DFT results

GeN in P63/mmc by DFT-r2SCAN → crystal density 5.31 g cm⁻³, signed distance to the hull of all other phases (positive above) 214 meV per atom, cohesive energy 4.26 eV atom⁻¹
stannite Cu2HgSiTe4 by r2SCAN+rVV10 → E_form -0.13 eV atom⁻¹
AgSbTe3 in R-3m by r2SCAN+rVV10 → total magnetic moment per atom 0.00 μB/atom
BSr2 in C2/m by DFT-r2SCAN → theoretical electronic band gap 0.00 eV
Mg7Mn5O16V4 in R3m by r2SCAN+U → E_form -2.47 eV atom⁻¹
Ir2OS3 in R3m by r2SCAN+rVV10 → crystal density 8.67 g cm⁻³, signed distance to the hull of all other phases (positive above) 207 meV per atom, cohesive energy 5.00 eV atom⁻¹
GaHf3In2 in I4mm by DFT-r2SCAN → E_form -0.33 eV atom⁻¹
BCLi in P-6m2 by DFT-r2SCAN → total magnetic moment per atom 0.00 μB/atom
AgNaO2 in C2/m by DFT-r2SCAN → E_form -0.79 eV atom⁻¹
As4CsSr4Y in C2/m by DFT-r2SCAN → crystal density 4.38 g cm⁻³, signed distance to the hull of all other phases (positive above) 217 meV per atom, cohesive energy 3.47 eV atom⁻¹
MgMo4O8 in C2 by r2SCAN+U → stabilization energy of the best altermagnetic state over the best non-altermagnetic state -21.7 meV per magnetic atom
F3Fe in P4_2/mnm by r2SCAN+U → crystal density 3.66 g cm⁻³, signed distance to the hull of all other phases (positive above) 40 meV per atom; vs expt.: F3Fe (R-3c): density = 3.52 g/cm³ (293 K)
ordered GeSe0.5S0.5 in P2_1/m by DFT-HSE06 → theoretical minimum vertical gap between the valence and conduction bands 1.57 eV; vs expt.: GeSe0.5S0.5 (alloy, Pnma): smallest direct gap = 1.38 eV (polarised absorption and photoreflectance)
MgGeP2 in Pna21, light: 450, lifetime: 1, gap: HSE06, bands: semilocal by HSE06, with r2SCAN's spin-orbit correction → theoretical absorber band gap in the cell 2.12 eV; vs expt.: MgGeP2 (sphalerite, F-43m): band gap = 2.0 eV
BiMnO5Si in C2/c by DFT-HSE06 → total magnetic moment per atom 0.00 μB/atom
ClO3TeY3 in P4/nmm by r2SCAN+rVV10 → E_form -3.38 eV atom⁻¹